Simulation summary

Calculations on β-zinc pyrovanadate (space group C2/m) (+1.8% [010]/[100] shear strain) with HSE06 yield a theoretical smallest direct gap of 4.078 eV, a hole conductivity effective mass (directional harmonic mean) of 1.914 m_0, a ΔE vs. the undeformed cell of -4.559 meV/atom and a shear stress of -1.654 GPa.

Calculations on Co3Pd2 (space group P4/mmm) with r2SCAN+rVV10 yield a density of electronic states g(E) within roughly 0.2 eV on either side of the Fermi level of 0.689 states/eV per atom, a spin polarisation near the Fermi level of -59.15 % and a maximum spin magnetic moment on a single atom of 2.132 μB.

Calculations on Cr3Fe (space group Cmcm) (-2.4% biaxial strain in the (001) plane, other dimensions held) with r2SCAN (remark: doubtful: the cells may be in different spin or electronic states, so their differences needn't come from the stated change) yield a density of electronic states g(E) within roughly 0.2 eV on either side of the Fermi level of 0.615 states/eV per atom.

With MS0, we obtain for Fe2Sn (space group P-3m1) (spins ferromagnetic) a net magnetic moment μ of 1.47 μB per atom.

Calculations on PdNi2Si2 (space group I4/mmm) (under 2 GPa pressure) with SevenNet-l3i5 (machine-learned potential) yield an atomic volume of 12.9 Å³/atom.

Calculations on IrAu7 (space group Fm-3m) with PBEsol yield an atomic volume of 16.8 Å³/atom.

With optB88-vdW, we obtain for HfFe4Ag (space group F-43m) a net magnetic moment μ of 1.31 μB per atom.

With LDA, we obtain for TiNi2Zn (space group P4/mmm) a Debye temperature (elastic) of 385.0 K.

With rVV10, we obtain for Mo2NbSnS8 (space group Amm2) a density of 4.468 g/cm³, a mean nearest-neighbor separation of 2.476 angstrom, a unit-cell parameter a of 12.15 angstrom, a b of 6.903 angstrom, a lattice constant c of 11.70 angstrom and an average Nb-site bond length (6 nearest neighbors) of 2.516 angstrom.

With HSE06, we obtain for zincblende cadmium monosulfide (uniaxially strained by +1% along [110]) an atomic volume of 25.6 Å³/atom. Measurements on unstrained CdS (F-43m) find a volume of 24.81 Å³/atom (diffraction).

With MACE-MPA-0 (machine-learned potential), we obtain for PbCrF6 (space group Fm-3m) a bulk modulus B of 32 GPa.

Calculations on La4AlSiNO8 (space group P21/c) with BLYP yield a theoretical smallest direct gap of 3.912 eV.

Calculations on ordered AlP0.4As0.6 (space group Imm2) with MACE-MPA-0 (machine-learned potential) yield a Debye temperature (elastic) of 414.8 K.

With SevenNet-0 (machine-learned potential), we obtain for Ga4Al2PSb5 (space group R3) (-4.5% (10-10) biaxial strain) a ΔE vs. the undeformed cell of 24.11 meV/atom and an average in-plane stress (tensile positive) of -2.873 GPa.

With PET-MAD-S 1.6 (machine-learned potential), we obtain for LaAlTiO5 (space group C2/c) (-3% biaxial strain in the (001) plane) an atomic volume of 12.0 Å³/atom.

With PET-MAD-S 1.6 (machine-learned potential), we obtain for SbSiSe (space group P4/nmm) (remark: doubtful: it includes the strain energy of another functional's geometry) an E_form of 0.27 eV/atom.